In [Im-3m], uniaxial [111] strain of -1% by DFT-PBE → average volume per atom 27.3 Å³/atom; vs lab value: unstrained In (I4/mmm): volume = 26.02 Å³/atom (diffraction)
Fe₂PtPd [Pmmm], lattice parameters set to Fe₂PtNi values by DFT-PBEsol → average nearest-neighbor distance ⟨dNN⟩ 2.573 Å, mean bond length between the Pd site and its 12 nearest neighbours 2.581 Å
AgCu₃Ru₂S₆ [C2/m] by MS2 → N(E) within ~0.4 eV of EF 0.638 states/eV per atom
Cs₂SnPbCl₃Br₃ [Pm], pressure: 1.5 GPa by PBE+D3(BJ) → theoretical Eg 1.08 eV
BaMnSn₂ [I4/mmm] by PET-OMat-S (machine-learned potential) (remark: without LO-TO splitting) → highest optical phonon frequency at Γ 208 cm^-1
AgInI₂, isolated sheet, +1.6% uniaxial strain along the shortest lattice vector, other dimensions fixed by DFT-PBE → EA 3.45 eV
Ba₂Ag₂CSe [P-6m2] by PET-MAD-S 1.6 (machine-learned potential) → modulus of rigidity (Hill average) 9.97 GPa, polycrystalline Young's modulus (Hill) 27.67 GPa, c11 72.67 GPa, c12 64.43 GPa, c13 24.94 GPa, c33 40.45 GPa
K₂FeCoSe₄ [C2], (001) in-plane biaxial strain of +1.2% by DFT-PBE → d_max from Se to its first coordination shell 2.335 Å, strain component in the direction normal to (001) -0.413 %
ferroelectric LiNbO₃, uniaxial [0001] strain of +2.4% by WC → average volume per atom 10.7 Å³/atom; vs lab value: unstrained LiNbO3 (R3c): volume = 10.62 Å³/atom (293 K, diffraction)
Ga5AlN6 [R3], -0.8% biaxial strain in the (0001) plane by PET-OMat-S (machine-learned potential) → average volume per atom 11.4 Å³/atom
Pb2FeTaO6 [P4/mmm], on the lattice of Ba2FeTaO6 by DFT-PBE → N(E) within ~0.2 eV of EF 0.251 states/eV per atom, spin polarization near the Fermi level -58.13 %, maximum atom-resolved spin moment 3.633 μB; vs lab value: unstrained Pb2FeTaO6 (alloy, R3m): ordered moment = 3.08 μB (for Fe, 10 K, neutron powder diffraction)
La₂NiZnBi₄ [P-4m2], pressure: 4 GPa by LAK → N(E) within ~0.2 eV of EF 0.406 states/eV per atom
ordered Hf₀.₅Zr₀.₅AsP [Pm], uniaxial [100] strain of -2.4% by SCAN → theoretical Eg 0.00 eV
Na2MnCoAs2 [P-4m2], +0.8% biaxial strain in the (110) plane by DFT-PBEsol (remark: doubtful) → average volume per atom 17.8 Å³/atom
ordered AlP₀.₅As₀.₅ [P3m1], (0001) in-plane biaxial strain of +1.2% by HSE06@PBE → theoretical lowest direct bandgap 2.412 eV
RbO₄I [F-43m] by DFT-PBE (remark: without LO-TO splitting) → highest optical phonon frequency at Γ 801 cm^-1; vs lab value: RbO4I (I41/a): highest zone-centre phonon = 853.3 cm⁻¹ (powder, 293 K, Raman)
Co2RhPt [P3m1] by optB88-vdW → net magnetization 1.04 Bohr magnetons per atom
rock salt PbS, uniaxial [111] strain of +1.2% by PET-MAD-S 1.6 (machine-learned potential) → average volume per atom 26.9 Å³/atom; vs lab value: unstrained PbS (Fm-3m): volume = 25.91 Å³/atom (150 K, diffraction)
InAlB2N4 [R3m] by PET-MAD-S 1.6 (machine-learned potential) (remark: without LO-TO splitting) → highest optical phonon frequency at Γ 1221 cm^-1
cuprite (Cu₂O) by TPSS → theoretical Eg 0.44 eV; vs lab value: band gap = 2.06 eV (cuprite)
ordered In₀.₅Ga₀.₅N [P3m1] by PW91 → theoretical Eg 0.21 eV; vs lab value: In0.5Ga0.5N (alloy, wurtzite, P63mc): band gap = 1.75 eV (film, 295 K, optical absorption)
ordered Hf₀.₅Ti₀.₅NbO₄ [Pm], pressure: 8 GPa by DFT-PBEsol → average volume per atom 11.2 Å³/atom
ordered Mg₀.₅Cd₀.₅Te [P-4m2], uniaxial [001] strain of -1.2% by SevenNet-l3i5 (machine-learned potential) → energy relative to the unstrained structure 0.306 meV/atom, uniaxial tensile stress (negative in compression) -0.225 GPa
ordered PbTe₀.₅S₀.₅ [R-3m], (0001) in-plane biaxial strain of +3% by PET-OMat-S (machine-learned potential) → energy relative to the unstrained structure 9.583 meV/atom, half-trace of the in-plane stress tensor (compression negative) 1.640 GPa
ordered LaTa₀.₅Nb₀.₅O₄ [C2], lattice parameters set to Y₂TaNbO₈ values by LAK → theoretical lowest direct bandgap 4.576 eV
K₂AuInI₆ [P4/mmm], pressure: 2 GPa by DFT-PBE → dilatation ΔV/V -7.733 %
GeSi4C5 [P3m1] by DFT-PBEsol → hole effective mass (harmonic mean over directions) 0.564 m_0
BaSe3 [P-421m] by DFT-PBEsol (remark: doubtful) → static dielectric constant 16.6
Y₂ScNb [Pmm2] by WC → N(E) within ~0.2 eV of EF 1.184 states/eV per atom, average band velocity magnitude at EF 2.384 10⁵ m/s
CrFePt₂Cd₂ [R3m] by PET-OMat-S (machine-learned potential) (remark: not the ground state; without LO-TO splitting) → highest optical phonon frequency at Γ 190 cm^-1
TiPtSe₂Te₂ [P-3m1], pressure: 2 GPa by WC → theoretical Eg 0.00 eV
Cs2HgTe2 [Pbam] by PET-MAD-S 1.6+D3(BJ) (machine-learned potential) → average volume per atom 47.5 Å³/atom